GFN1-xTB (tight binding) gives anatase titania (space group I4₁/amd) (at 4.5 GPa) a calculated bandgap of 1.72 eV. In the lab, TiO2 (anatase, I41/amd) at ambient pressure shows a band gap of 3.2 eV (bulk).
GW (G0W0 from PBE) predicts that KNa₂Sb (space group Fm3̄m) (at 3 GPa) has a calculated bandgap of 2.26 eV. When KNa2Sb (cubic, AlCu2Mn type, Fm-3m) is measured, the band gap is 1.0 eV (p-type).
LDA (VWN) predicts that L12 LaPd3 (space group Pm-3m) has a calculated bandgap of 0.00 eV. Experiment gives LaPd3 (Pm-3m) a band gap of 0 eV (a metal, no gap).
DFT (PBE) predicts that ZrRu (space group Pm3̄m) (on the lattice of TiRu) has a calculated bandgap of 0.00 eV.
DFT-LDA predicts that zinc-blende indium(III) arsenide (space group F4̄3m) (at 1.5 GPa) has a calculated bandgap of 0.00 eV. Experimentally, InAs (zincblende, F-43m) at ambient pressure has a band gap of 0.36 eV (300 K, direct).
DFT (PBEsol) predicts that Ba₂ZnTeO₆ (space group Fm3̄m) has a calculated bandgap of 0.77 eV. When Ba2ZnTeO6 (12-layer polytype, R-3m) is measured, the band gap is 3.52 eV (powder, UV-visible absorption).
GW (G0W0 from PBE) predicts that germania (space group I4₁/amd) has a calculated bandgap of 4.51 eV. Experiment gives GeO2 (rutile, P42/mnm) a band gap of 4.6 eV.
DFT (PBE) gives Mg₈Sn₃Si (space group Pm3̄m) a calculated bandgap of 0.00 eV.
DFT (PBE) gives cubic gallium(III) arsenide (remark: doubtful: the gap is so narrow that the bands may be crossed or inverted) a calculated bandgap of 0.07 eV. Measurements on it find a band gap of 1.42 eV (zincblende, 300 K, spectroscopic ellipsometry).
hybrid DFT (HSE06) predicts that cubic KTO has a calculated bandgap of 3.50 eV. In the lab, it shows a band gap of 3.5 eV (powder, diffuse reflectance).
DFT (r2SCAN) predicts that RuAgCu₂ (space group P4/mmm) has a calculated bandgap of 0.00 eV.
PBE0@PBE predicts that LiPN₂ (space group I4̄2d) has a calculated bandgap of 5.81 eV.
GW (G0W0 from PBE) gives marcasite-type OsAs₂ a calculated bandgap of 0.98 eV. In the lab, it shows a band gap of 0.9 eV (powder, 300 K, optical reflectance).
HSE06@PBE gives dolomite CaMgC2O6 (space group R-3) (-3% biaxial strain in the (0001) plane) a calculated bandgap of 7.22 eV.
HSE06@PBE gives In3GaP4 (space group P-43m) a calculated bandgap of 1.56 eV. Measurements on In0.75Ga0.25P (P63mc) find a band gap of 1.6 eV (nanostructure, 10 K, photoluminescence assigned to band-to-band emission).
LAK gives trigonal LN (at 8 GPa) a calculated bandgap of 3.96 eV. In the lab, LiNbO3 (R3c) shows an optical gap of 3.95 eV (taking the gap as indirect, at an unstated temperature, by optical absorption, on a near-stoichiometric single crystal).